Calculated properties

* inverse perovskite Ca3PbO, at a pressure of 3 GPa: GGA-PBE calculated E_gap 0.0 eV
* GaB3N2P2 (P3m1): HSE06@PBE calculated E_gap 1.5 eV
* rock-salt magnesium sulphide (Fm-3m), uniaxial strain ∥ [001]: -1.5%: HSEsol calculated E_gap 3.7 eV
* Ni7AuIn4 (P-6m2): LDA (VWN) calculated E_gap 0.0 eV
* Pd3Ag3Sn2 (Pm): GGA-PBEsol calculated E_gap 0.0 eV
* In4Al2P3Sb3 (P3m1), uniaxial strain ∥ [0001]: +1.5%: r2SCAN meta-GGA calculated E_gap 0.0 eV
* CoMoS2Se2, sheet, +1.5% uniaxial strain in its plane, at right angles to a shortest lattice vector: GGA-PBE calculated E_gap 0.0 eV
* Mg2TeS (P-4m2): HSE06 hybrid DFT calculated E_gap 2.5 eV
* MgO (Fm-3m): DFT-LDA calculated E_gap 5.0 eV; vs experiment: band gap 7.7 eV (rock salt)
* BaSr2Nb3O9 (P4/mmm), +1.6% biaxial strain in the (110) plane: GGA-PBE calculated E_gap 0.0 eV
* InTe (P63/mmc), -2.4% biaxial strain in the (0001) plane: PBE+D3(BJ) calculated E_gap 0.3 eV; vs experiment: InTe (P63/mmc): band gap 2.1 eV (film, 1 layer, scanning tunnelling spectroscopy)
* ordered GaP0.2As0.8 (I-4m2), with the lattice vectors of Al5PAs4: GGA-PBEsol calculated E_gap 0.6 eV; vs experiment: unstrained GaP0.2As0.8 (alloy, F-43m): band gap 1.62 eV (300 K)
* ordered WSe1.5S0.5 (Cm), (001)-plane biaxial strain: +2.4%, cell clamped out of plane: GW (G0W0@PBE) calculated E_gap 1.1 eV
* ordered W0.5Mo0.5S2, 2D sheet, uniaxially strained in-plane by +1.5%, normal to a shortest lattice vector: GGA-PBE calculated E_gap 1.7 eV
* Ti3Al5 (Pmmm), uniaxial strain ∥ [100]: -1%: r2SCAN meta-GGA calculated E_gap 0.0 eV
* Rb2Pd3Se4 (Fddd), uniaxial strain ∥ [010]: +2%: PBE0@PBE calculated E_gap 2.5 eV
* VSnS4, 2D sheet, uniaxially strained in-plane by -2%, normal to a shortest lattice vector: GGA-PBE calculated E_gap 0.0 eV
* ordered Ge0.5Si2.5N4 (I-4), (001) biaxial strain, ε = +2%: GLLB-SC calculated E_gap 5.6 eV
* BaNi2PAs (P4mm), spins alternating (001) planes: GGA-PBE calculated E_gap 0.0 eV
* SrSnBi2 (I4/mmm): GGA-PBEsol calculated E_gap 0.0 eV
* InGa2AlO6 (R3), (0001)-plane biaxial strain: -4.5%, cell clamped out of plane: DFT-LDA calculated E_gap 3.3 eV
* trinickel silicide (Pm-3m), at a pressure of 10 GPa: revPBE calculated E_gap 0.0 eV; vs experiment: Ni3Si (Pm-3m) at ambient pressure: band gap 0 eV (metallic, no gap)
* ordered Ti0.5Zr0.5S2 (P3m1), uniaxial strain ∥ [11-20]: -0.75%: PBE+D3(BJ) calculated E_gap 0.3 eV
* FeNiB (Fmmm), uniaxial strain ∥ [001]: +1.5%: GGA-PBEsol calculated E_gap 0.0 eV
* AuSn8Sb (C222): GGA-PBEsol calculated E_gap 0.0 eV
* CaCdZnO3 (P3m1), (0001) biaxial strain, ε = -3%: RPBE calculated E_gap 0.8 eV
* ordered Mg0.5Zn0.5O (P3m1): GGA-PBE calculated E_gap 1.6 eV; vs experiment: Mg0.5Zn0.5O (alloy): band gap 4.5 eV (film)
* CoNi3Si8 (Pmmm), +3.6% uniaxial strain along [001]: r2SCAN meta-GGA calculated E_gap 0.0 eV
* fcc palladium, at a pressure of 6 GPa: revTPSS calculated E_gap 0.0 eV; vs experiment: Pd (Fm-3m) at ambient pressure: band gap 0 eV (a metal, no gap)
* Li2PdIn (F-43m), uniaxial strain ∥ [111]: +0.75%: GGA-PBEsol calculated E_gap 0.0 eV
* GaAlAsP (Pmm2), at a pressure of 3 GPa: PBEsol+SOC calculated E_gap 1.0 eV
* macedonite (lead titanium oxide): PBE0 calculated E_gap 3.6 eV